Mg₂BrI₃ (Pm, monoclinic), 2D form, N = 2 layers; HSE06+D3; theoretical lowest direct bandgap 4.627 eV; reciprocal of the direction-averaged inverse hole effective mass 0.493 m_e
InSnI₃ (C2/m, monoclinic), (110) surface plane, slab thickness = 8.6 Å; HSE06; theoretical lowest direct bandgap 2.727 eV
In₂AlAs₂Sb (I-4m2, tetragonal), (100) surface plane, slab thickness = 4.3 Å; r2SCAN+SOC; theoretical lowest direct bandgap 1.377 eV
CsLiCdO₂ (P-1, triclinic); BLYP+D3(BJ); theoretical lowest direct bandgap 1.828 eV
dilithium peroxide (Pnma, orthorhombic), (001) surface plane, slab thickness = 12.3 Å; HSE06; theoretical lowest direct bandgap 4.041 eV; vs lab value: bulk LiO (P63/mmc): optical gap = 3.0 eV (powder, 295 K, UV/Vis diffuse reflectance)
Mg₂Pb₃S₃Se₂ (R-3m, rhombohedral), (11-20) surface plane, slab thickness = 6.0 Å; PBEsol; theoretical lowest direct bandgap 0.152 eV
Ga₅P₃As₂ (C2, monoclinic), (100) surface plane, slab thickness = 8.7 Å; PBEsol; theoretical lowest direct bandgap 1.072 eV; vs lab value: GaP0.6As0.4 (alloy, F-43m): smallest direct gap = 2.16 eV (polycrystal, 1e+17 carriers per cm³, 300 K, electroreflectance)
MgAg₂TiS₄ (I-4, tetragonal), (100) surface plane, slab thickness = 5.6 Å; PBEsol; theoretical lowest direct bandgap 1.772 eV
Cd₃Zn₂S₃Te₂ (Cm, monoclinic), (010) surface plane, slab thickness = 8.3 Å; HISS; theoretical lowest direct bandgap 3.028 eV
MgPb₃S₄ (R-3m, rhombohedral), (10-10) surface plane, slab thickness = 5.8 Å; LDA; theoretical lowest direct bandgap 0.654 eV
strontium tungsten oxide (P2/c, monoclinic), (010) surface plane, slab thickness = 5.8 Å; HISS; theoretical lowest direct bandgap 7.075 eV
CuGa2AsTe2, (100) film, about 10 Å thick (on the ordered crystal's own axes); HISS; theoretical lowest direct bandgap 0.649 eV